Simulation summary

compound  space group  system  experimental value  functional  remark  result
trigonal AlPO4  P3121  P = 15 GPa  AlPO4 (P-43n) at ambient pressure: volume = 20.21 Å³/atom (20 K, diffraction)  PET-OMat-S (machine-learned potential)  -  volume 10 Å³ per atom
monoclinic PtZrSe4  P2/m  [001]–[010] shear strain: +2.25%  -  r2SCAN+rVV10  -  energy relative to the unstrained cell 1.132 meV/atom; shear stress 0.693 GPa
tetragonal ZrO2  P42/nmc  -2.4% (001) biaxial strain  ZrO2 (tetragonal, P42/nmc): smallest direct gap = 5.87 eV (film, nanostructure, 5 nm layers in Al2O3 nanolaminate, Al2O3 absorption subtracted, optical transmission and reflection)  HSE06@PBE  -  calculated smallest direct gap 6.371 eV
trigonal Si2GeSn  P3m1  -  -  r2SCAN  -  density of states within about 0.2 eV of the Fermi level 0.053 states/eV per atom
monoclinic CrV3Si3  C2/m  -  -  PBE  -  magnetic moment 0.0 μB per atom
CsSrI3  Pm-3m  -  -  SevenNet-0+D3(BJ) (machine-learned potential)  -  bulk modulus 14 GPa
rhombohedral Nb3ZrC4  R-3m  +1.5% (0001) biaxial strain  -  PBE  -  density of states within about 0.2 eV of the Fermi level 0.348 states/eV per atom; energy relative to the unstrained cell 8.743 meV/atom; mean in-plane stress, positive in tension 8.023 GPa
monoclinic Al2GaN3  Cm  +1% (001) biaxial strain  Al2GaN3 (alloy, P63mc): band gap = 4.87 eV (film, optical transmittance and reflectance)  rev-vdW-DF2  -  calculated smallest direct gap 3.003 eV
orthorhombic AlGaN2  Pmc21  -  -  HSE06@PBE  -  calculated band gap 4.4 eV
monoclinic CuAuCs2O2  C2/m  -  -  PBE+U+D4  -  volume 28 Å³ per atom
CsMgCl3  R-3m  -  -  PBEsol  -  formation energy -2.0 eV per atom
face-centered cubic Ag  -  -  volume = 16.87 Å³/atom (diffraction)  PBE  -  volume 18 Å³ per atom
tetragonal BiNaCs2I6  P4/mmm  ordering with P4/mmm symmetry, 67% of pairs unlike  -  PBEsol+D3  doubtful: it includes the strain energy of another functional's geometry  energy relative to the Fm-3m order 25.56 meV/atom
orthorhombic Mo2HfZrSi4  Pmm2  -  -  PBEsol  -  formation energy -0.4 eV per atom
trigonal Mo2SSe3  P3m1  +2% (0001) biaxial strain  -  PBE+D3(BJ)  -  hole mass (harmonic mean over directions) 0.761 m_e; energy relative to the unstrained cell 10.76 meV/atom; mean in-plane stress, positive in tension 4.445 GPa
tetragonal InGa2PBi2  I-4m2  +3% (001) biaxial strain  -  PBEsol  -  density of states within about 0.2 eV of the Fermi level 0.163 states/eV per atom; energy relative to the unstrained cell 9.478 meV/atom; mean in-plane stress, positive in tension 1.717 GPa
orthorhombic Ti3ZrO8  C222  [100]–[010] shear strain: +2.4%  -  r2SCAN  doubtful: the cells may differ in a second way, such as a distortion that only some of them made, so their differences needn't come from the stated change  electron effective mass 0.75 electron masses
rhombohedral In2TeSe  R3m  -  -  LDA  -  volume 31 Å³ per atom
Ru4Co3Ni  P4/mmm  -  -  PBE  -  density of states within about 0.2 eV of the Fermi level 1.634 states/eV per atom; spin polarisation near the Fermi level -32.18 %; largest spin moment on one atom 1.569 μB
Ni3Pd  Fm-3m  at 4 GPa  -  MEAM (force field)  -  lowest optical phonon at the zone centre (negative if imaginary) 224.1 cm⁻¹
rhombohedral AlGa2ScO6  R3  [11-20]–[1-100] shear strain: +1.2%  -  PBE  doubtful  hole mass (harmonic mean over directions) 2.157 m_e
orthorhombic ZnCd3Te2Se2  Amm2  -3.6% uniaxial strain parallel to [001]  -  GLLB-SC  -  hole mass (harmonic mean over directions) 0.244 m_e
monoclinic Ag8LuRbSb4  C2/m  -  -  PET-OMAD-S (machine-learned potential)  without LO-TO splitting  highest zone-center phonon 178 cm⁻¹
trigonal HgAg5SbO6  P-31c  -1.2% (11-20) biaxial strain  -  LDA  -  calculated band gap 0.0 eV